formula	symmetry	system	method	remark	result	experiment
cubic MnS2	Fd-3m, #227	+1.5% uniaxial strain along [111]	PBEsol	-	net spin moment 0.9 Bohr magnetons per atom	-
InSb	-	+2% uniaxial strain along [001], other dimensions held	PBE	-	softest optical mode frequency at q = 0 (negative if unstable) 158.9 cm-1	-
cubic PbCaNbSnO6	F-43m, #216	-	PBE	-	N(E) within ~0.2 eV of EF 0.508 states/eV per atom	-
tetragonal NiSi3P4	I-42m, #121	at 2 GPa	MACE-MPA-0 (machine-learned potential)	-	volume 17 Å³ per atom	NiSi3P4 (I-42m) at ambient pressure: volume = 17.22 Å³/atom (diffraction)
orthorhombic Sr2CuO3	Immm, #71	on the lattice of Sr2PdO3	r²SCAN	-	N(E) within ~0.2 eV of EF 0.123 states/eV per atom	-
tetragonal Pb3HfTi2O9	P4/mmm, #123	-	PBEsol	-	lattice parameter along the a axis 4.003 Å; cell parameter along the c axis 11.89 Å; ρ_calc 9.064 g/cm3; average nearest-neighbor distance ⟨dNN⟩ 2.127 Å	-
rhombohedral PbCd3Se4	R3m, #160	-	SevenNet-0 (machine-learned potential)	without LO-TO splitting	highest phonon wavenumber at q = 0 (without LO–TO splitting) 176 cm-1	-
wurtzite BAs	-	-	r²SCAN	-	enthalpy of formation -0.1 eV/atom	-